Calculated properties

DFT (PBEsol) run on B1 Ge2 Mo6 [#162] finished: formation energy = 0.19 eV/atom
PET-OMat-S (machine-learned potential) run on CsVI₆ (cesium vanadium iodide) [#12] (remark: without LO-TO splitting) finished: highest zone-center phonon = 131 cm-1
DFT (LDA) run on In4 P3 Sb1 [#38], biaxially strained by -0.75% in the (100) plane finished: volume = 26.7 Å³/atom
DFT (r2SCAN) run on TiNb₃Cu₂Al₆ intermetallic [#160] finished: formation energy = -0.47 eV/atom
DFT (r2SCAN) run on Hf2TiN2 [R-3m] finished: resistivity from phonons at 300 K (in the basal plane) = 71.60 μΩ cm, resistivity from phonons at 300 K (along c) = 37.86 μΩ cm, electron-phonon coupling constant λ = 0.331, electrons' mean free path at 300 K = 4.730 nm
DFT (PBEsol) run on InCuSb (indium copper antimonide) [#216] finished: volume = 21.6 Å³/atom
r2SCAN50 run on Mg3 S2 Se1 [#71] finished: calculated band gap = 5.78 eV
r2SCAN+D3(BJ)-ATM run on CuInSn intermetallic [#131] finished: formation energy = -0.02 eV/atom
DFT (PBEsol) run on La₂GaAl₂Sn intermetallic [#38] finished: calculated band gap = 0.00 eV
DFT (PBEsol) run on V₂TaNbC₄ (vanadium tantalum niobium carbide) [#47] finished: bulk modulus = 320 GPa
MACE-MPA-0 (machine-learned potential) run on MgHg₄Se₅ (magnesium mercury selenide) [#82] finished: bulk modulus = 39 GPa
DFT (PBEsol) run on Br1 Cs2 H3 K2 [#47] (remark: doubtful) finished: hole mass (harmonic mean over directions) = 1.906 m_e
GW (G0W0 from HSE06) run on Rb₂NaScCl₆ (rubidium sodium scandium chloride) [#225], fixed Rb₂NaAlCl₆ cell finished: calculated band gap = 7.81 eV
rVV10 run on As1 Ga3 P1 Sb1 [#8] (remark: doubtful: it includes the strain energy of another functional's geometry) finished: formation energy = -0.21 eV/atom
DFT (r2SCAN) run on RhPdZnGa intermetallic [#99] finished: resistivity at 300 K = 9.0 μΩ cm
rVV10 run on orpiment (As₂S₃) finished: calculated band gap = 1.60 eV [experiment: band gap = 2.5 eV (monoclinic)]
DFT (r2SCAN) run on Pt₄Pd₃Si (platinum palladium silicide) [#139], +2.25% shear, axes [110] and [001] finished: calculated band gap = 0.00 eV
DFT (r2SCAN) run on Cu₃Cd intermetallic [#221], fixed Au₃Cd cell (remark: doubtful) finished: mean Fermi velocity = 10.75 10⁵ m/s
hybrid DFT (HSE06) run on Cd3PbSn2Se4Te2 [C2] (remark: doubtful: the cell and its end members may not have kept one structure) finished: energy of mixing from Pb2SnSe2Te and Cd2SnSe2Te in the Immm structure = 4.550 meV/atom
SCAN+rVV10 run on Si2CGe [Fmm2] finished: density of states within about 0.2 eV of the Fermi level = 0.035 states/eV per atom
DFT (r2SCAN) run on BaCa4Te5 [C2/m], -4.5% biaxial strain in the (001) plane, other dimensions held finished: lowest optical phonon at the zone centre (negative if imaginary) = 61.97 cm⁻¹
hybrid DFT (HSE06) run on HfNb₃Zn₄ intermetallic [#139] finished: volume = 16.5 Å³/atom
PET-OMAD-S (machine-learned potential) run on ilmenite-type CaSnO₃ finished: volume = 13.3 Å³/atom [experiment: volume = 13.29 Å³/atom (diffraction)]
hybrid DFT (HSE06) run on NbCo4Ag [F-43m] (remark: doubtful) finished: volume = 13.8 Å³/atom
DFT (r2SCAN) run on CaZn₂Al₂Se₆ (calcium zinc aluminum selenide) [#1] finished: electron effective mass = 0.25 m_e
GFN1-xTB (tight binding) run on Zr2Se [P63/mmc] (remark: doubtful: it relaxed to a cell whose proportions differ from the given one's by over 8%) finished: lowest optical phonon at the zone centre (negative if imaginary) = 38.01 cm⁻¹
r2SCAN+D3(BJ)-ATM run on CsTaOCl4 [C2] finished: static dielectric constant = 7.0
DFT (r2SCAN) run on ZnN₆ (zinc nitride) [#5], -2.4% (001) biaxial strain, out-of-plane dimension fixed finished: static dielectric constant = 5.4
DFT (PBEsol) run on MgZn₂F₆ (magnesium zinc fluoride) [#162] (remark: without LO-TO splitting) finished: highest zone-center phonon = 466 cm-1
hybrid DFT (HSE06) run on Pb₃Zn₂Se₅ (lead zinc selenide) [#160] finished: calculated smallest direct gap = 1.322 eV
MACE-MPA-0 (machine-learned potential) run on LaSc₂LuO₆ (lanthanum scandium lutetium oxide) [#156] finished: lowest optical phonon at the zone centre (negative if imaginary) = 63.81 cm⁻¹
r2SCAN+SOC run on H1 Na1 Se1 Zn1 [#166], biaxially strained by +1.5% in the (112̄0) plane finished: calculated smallest direct gap = 2.676 eV